{"compound": "PbSr4Te5", "space_group": "I4/mmm", "method": "LAK", "effective mass of electrons [m_e]": 0.20}
{"compound": "Al2K2S3Te", "space_group": "C2", "system": "in the Ag2Al2S3Te lattice", "method": "PBEsol+D3(BJ)", "effective mass of electrons [m_e]": 0.54}
{"compound": "CdGeN2", "space_group": "I-42d", "method": "r2SCAN", "volume [Å³/atom]": 13.1}
{"compound": "NiMo2W2", "space_group": "P1", "method": "PET-OMat-S (machine-learned potential)", "bulk elastic modulus [GPa]": 241}
{"compound": "C8H6Cl4", "space_group": "P-1", "method": "HSE06+D3(BJ)", "computed Eg^dir [eV]": 4.330}
{"compound": "SnZrHf2S8", "space_group": "P1", "system": "Cm ordering", "method": "r²SCAN+D3(BJ)", "mass per unit volume [g/cm3]": 5.031, "average nearest-neighbor distance ⟨dNN⟩ [Å]": 2.535}
{"compound": "BiGa2Sr2", "space_group": "Cmmm", "method": "HSEsol+SOC", "computed bandgap [eV]": 0.00}
{"compound": "VMo4STe9", "space_group": "Cm", "method": "r²SCAN+rVV10", "volume [Å³/atom]": 25.5}
{"compound": "VWS4", "space_group": "Cm", "method": "r²SCAN+rVV10", "remark": "doubtful: it includes the strain energy of another functional's geometry", "heat of formation [eV per atom]": -1.01}
{"compound": "Ag2KPCl6", "space_group": "R3", "method": "PBEsol", "effective mass of electrons [m_e]": 1.20}
{"compound": "Pt5PdB2", "space_group": "Immm", "method": "LDA", "N(E) within ~0.2 eV of EF [states/eV per atom]": 0.534}
{"compound": "hcp Y", "space_group": "P63/mmc", "experiment": "bulk modulus = 41.2 GPa (CRC Handbook value)", "method": "BEEF-vdW", "bulk elastic modulus [GPa]": 43}